Calculated properties

Compound & Symmetry & Case & observed & Functional & Remark & Calculated band gap E$_g$ [eV] \\
\hline
BaMgAg$_2$Te$_2$F$_2$ & P4mm & - & - & r2SCANh & - & 1.16 \\
BeZnCd$_2$SeTe$_3$ & Amm2 & - & - & DFT-PBEsol & - & 0.72 \\
ordered Sc$_{0.6}$In$_{0.2}$Ga$_{0.2}$N & Imm2 & - & - & DFT (LDA) & - & 1.04 \\
2H-chromium disulfide & P6$_3$/mmc & under +1.8% shear between [11$\bar{2}$0] and [0001] & - & HSE06+D3 & - & 1.29 \\
BaPtZnIn & R3m & +1.5% uniaxial strain along [0001] & - & hybrid DFT (HSE06) & - & 0.00 \\
Na$_3$Sr$_3$AsSb$_2$ & P$\bar{6}$2m & - & - & hybrid DFT (HSE06) & - & 1.61 \\
Fe$_2$In$_3$ & P$\bar{3}$m1 & - & - & MS-PBEl & - & 0.00 \\
MgSnP$_2$O$_8$ & C2/m & (100) plane strained biaxially by -1% & - & hybrid DFT (HSE06) & - & 4.98 \\
tetragonal yttrium disilicide & - & uniaxial [100] strain of -1.5% & unstrained YSi2 (phase not stated): band gap = 0 eV (metallic, no gap) & HISS & - & 0.00 \\
LiLu2AuO2Te2 & P-4m2 & - & - & hybrid DFT (HSE06) & - & 1.20 \\
beryllium sulfide & R$\bar{3}$m & - & BeS (F-43m): band gap = 5.5 eV & HSE06+D3 & - & 4.35 \\
Ga$_2$AlN$_3$ & Imm2 & (001) plane strained biaxially by +2% & Ga2AlN3 (alloy, P63mc): band gap = 4.09 eV (film, photoluminescence peak) & M06 & - & 4.24 \\
Sn2GeSi & P-4m2 & - & - & hybrid DFT (HSE06) & - & 0.59 \\
β-lithium antimonide & - & (001) plane strained biaxially by +3% & unstrained Li3Sb (β, Fm-3m): band gap = 1.25 eV & hybrid DFT (HSE06) & - & 0.98 \\
MgScIrPt & P4mm & - & - & rSCAN & - & 0.00 \\
Y$_3$Si$_2$ & R$\bar{3}$m & - & - & optB88-vdW & - & 0.00 \\
ordered Cd$_{0.6}$Hg$_{0.4}$Se$_{0.2}$Te$_{0.8}$ & R3m & (10$\bar{1}$0) plane strained biaxially by -0.8% & - & hybrid DFT (HSE06) & - & 0.62 \\
SrIn2I4 & C2/m & -2.4% biaxial strain in the (010) plane, other dimensions held & - & r2SCAN50 & - & 4.66 \\
ordered Mg$_{0.4}$Cd$_{0.6}$Te & R3m & (10$\bar{1}$0) plane strained biaxially by -3% & Mg0.4Cd0.6Te (alloy, F-43m): band gap = 2.35 eV (film, 5 K) & hybrid DFT (HSE06) & - & 1.94 \\
LiY$_2$RuO$_6$ & P2$_1$/c & - & - & hybrid DFT (HSE06) & not the ground state & 2.31 \\
LaMn$_2$GeSi & I4mm & - & - & vdW-DF & - & 0.00 \\
MgZn$_2$Te$_3$ & Cmc2$_1$ & - & - & mTASK & - & 3.10 \\
GaAl3AsBi3 & P3m1 & on the lattice of GaAl3AsSb3 & - & optB88-vdW & - & 0.00 \\
ScAgS$_2$ & P$\bar{4}$2$_1$m & in the ScAgSe$_2$ lattice & - & DFT (LDA) & - & 0.90 \\
ordered Ga$_{0.4}$Al$_{0.6}$Bi & I$\bar{4}$m2 & in the Ga$_2$Al$_3$Sb$_5$ lattice & - & hybrid DFT (HSE06) & - & 0.24 \\
TaPt$_2$Ni & I$\bar{4}$m2 & - & - & DFT-PBEsol & - & 0.00 \\
NbRuAs & F$\bar{4}$3m & in the NbRuSb lattice & - & hybrid DFT (HSE06) & - & 1.17 \\
CdGaSbSe & R3m & - & - & PBEsol+D3 & doubtful: the gap is so narrow that the bands may be crossed or inverted & 0.09 \\
YScAg$_4$ & C2/m & - & - & OFR2 & - & 0.00 \\
strontium orthoplumbate & I4/mmm & in the Sr$_2$GeO$_4$ lattice & unstrained Sr2PbO4 (orthorhombic Pbam): band gap = 1.75 eV (powder, 300 K, UV-Vis diffuse reflectance) & DFT-PBEsol & - & 1.73 \\
ordered LiIn$_{0.5}$Al$_{0.5}$SeS & C2 & - & - & DFT-PBEsol & - & 1.84 \\
ScZrRuCo & P4mm & (100) plane strained biaxially by -2.4% & - & hybrid DFT (HSE06) & - & 0.00 \\